Simulation summary

[PBEsol] CeRuSbO (P4/nmm): formation energy = -1.63 eV/atom
[PBEsol] cubic NV₄ (No. 221): lowest optical phonon at the zone centre (negative if imaginary) = 192.1 cm⁻¹
[optPBE-vdW] cinnabar (HgS) (P3221), at 2 GPa: volume = 24.1 Å³/atom; vs expt.: HgS (P3221) at ambient pressure: volume = 23.55 Å³/atom (diffraction)
[LDA] orthorhombic CoHfNiSi₂ (No. 66): density of states within about 0.2 eV of the Fermi level = 0.586 states/eV per atom
[r2SCAN] orthorhombic Co₃Pt₅ (No. 65), antiferromagnetic order between adjacent (100) planes: theoretical band gap = 0.00 eV
[LDA] monoclinic Ge₂SeSn₂Te₃ (No. 8), shear strain of +3% between the [010] and [001] directions: theoretical smallest direct gap = 0.425 eV
[HSE06] cubic LaPd₅ (No. 216), lattice fixed to that of LaCu₅: bulk modulus = 238 GPa
[r2SCAN] Li6Bi2SC4O16 (Fd-3): formation energy = -1.65 eV/atom
[r2SCAN] monoclinic AlIn₃N₃Sb (No. 6): volume = 19.3 Å³/atom
[r2SCAN] LaY4 (Cmmm): density of states within about 0.2 eV of the Fermi level = 1.564 states/eV per atom, shear modulus (Hill average) = 22.22 GPa, Young's modulus (Hill average) = 55.00 GPa, energy relative to the R-3m structure = -10.09 meV/atom, Poisson's ratio (Hill average) = 0.238, longitudinal speed of sound in a polycrystal = 3.662 km/s
[MACE-MPA-0 (machine-learned potential)] tetragonal CaIr₂Sn₇ (No. 139): volume = 24.0 Å³/atom
[Stillinger-Weber (force field)] orthorhombic ordered CdS₀.₆Te₀.₄ (No. 44): volume = 28.2 Å³/atom
[PBEsol] rhombohedral Cl₆TiZn (No. 148): hole mass (harmonic mean over directions) = 1.008 m_e
[LAK] cubic Co₇Sn (No. 225): net magnetic moment = 1.54 μB/atom
[HSE06+D3(BJ)] triclinic As₇BiO₁₂ (No. 1): theoretical band gap = 3.62 eV
[HSE06] orthorhombic Pd₂V (No. 71), +1% (010) biaxial strain: theoretical band gap = 0.00 eV